DFT results

monoclinic Y₂CuAl₃ in Cm by DFT (r2SCAN) → volume per atom 20 Å³/atom
tetragonal TaNi₅Zn₂ in P4/mmm by DFT (r2SCAN) → volume per atom 12 Å³/atom
rhombohedral Sc₂PbP in R3̄m by DFT (r2SCAN) → volume per atom 22 Å³/atom
orthorhombic BaAgIn₄ in Cmcm by DFT (r2SCAN) → volume per atom 27 Å³/atom
CsDyBeTe3 in Cmcm by DFT (r2SCAN) → volume per atom 36 Å³/atom
tetragonal Al₂TeSe₄ in I4/m by r2SCAN+rVV10 → volume per atom 26 Å³/atom
KO3 in I4/mcm by DFT (r2SCAN) → volume per atom 16 Å³/atom [lab value: volume = 16.64 Å³/atom (253 K, diffraction)]
monoclinic Rb₂Mg₂S₃ in C2/m by hybrid DFT (HSE06) → volume per atom 28 Å³/atom
hexagonal Rb₃SeS₂ in P6̄2m by r2SCAN+rVV10 → volume per atom 35 Å³/atom
cubic Cs₂HgAsBr₆ in Fm3̄m by r2SCAN+rVV10 → volume per atom 34 Å³/atom
α-PbO by r2SCAN+rVV10 → volume per atom 20 Å³/atom [lab value: volume = 19.67 Å³/atom (182 K, diffraction)]
tetragonal Rb₃Ta(O₂)₄ in I4̄2m by hybrid DFT (HSE06) → volume per atom 17 Å³/atom [lab value: volume = 16.76 Å³/atom (diffraction)]
BaCu8Mg2V6O26 in Pm by r2SCAN+U → volume per atom 12 Å³/atom
tetragonal Mg₂Ag in I4/mmm by DFT (r2SCAN) → volume per atom 19 Å³/atom
monoclinic ZnSiAsP in Cc by r2SCAN+rVV10 → volume per atom 20 Å³/atom
Cu6TaNbS8 in P-4m2 by DFT (r2SCAN) → volume per atom 21 Å³/atom